Computed values

Crystal, Symmetry, System, Functional, Remark, Result, lab value
La4Ca3O9, R32, -, r²SCAN, -, electron effective mass m* 0.55 mₑ, -
BeNaAs, P-6m2, -, PET-MAD-S 1.6 (machine-learned potential), -, volume 19.0 Å3/atom, BeNaAs (P63/mmc): volume = 18.85 Å³/atom (diffraction)
NbBiO4, I41/a, -, GGA-PBEsol, -, total (electronic + ionic) dielectric constant 38.8, "NbBiO4 (phase not stated): static permittivity = 43 (ceramic, at microwave frequency, Nb may be partly substituted by V)"
YSi2TaSe8, I-4m2, -, MACE-MPA-0 (machine-learned potential), -, volume 26.4 Å3/atom, -
V6IrAu, Pm-3, -, GGA-PBEsol, -, mean density of states in a window of roughly ±0.2 eV centred on EF 1.103 states/eV per atom; GH 107.5 GPa; modulus of elasticity (Hill average) 279.7 GPa; elastic stiffness coefficient c11 426.8 GPa; elastic stiffness coefficient c12 138.0 GPa; elastic stiffness coefficient c44 88.10 GPa, -
CdPt5P, P4/mmm, -, optB86b-vdW, -, heat of formation -0.33 eV atom⁻¹, -
NiIrMnNb, Pmmm, -, MACE-MPA-0 (machine-learned potential), -, heat of formation -0.34 eV atom⁻¹, -
CdZnSr2O2S2, Cm, -, GGA-PBEsol, -, heat of formation -1.78 eV atom⁻¹, -
Al3PAs2, Imm2, -1.5% biaxial strain in the (001) plane, HSE06, -, "calculated direct gap Eg,dir 2.253 eV", -
CsIrTe2, R-3m, "+2.25% uniaxial strain along [0001], other dimensions held", r²SCAN+D3(BJ)-ATM, without LO-TO splitting, highest phonon wavenumber at q = 0 (without LO–TO splitting) 172 cm-1, -
RhPt2, P-3m1, -, r²SCAN, -, (ρλ)_ab 3.640 10⁻¹⁶ Ω m²; product of resistivity and electron mean free path along the c direction 3.944 10⁻¹⁶ Ω m², -
SiP, R3m, -, rev-vdW-DF2, -, heat of formation -0.14 eV atom⁻¹, SiP (Cmc21): formation enthalpy = -15 kcal/mol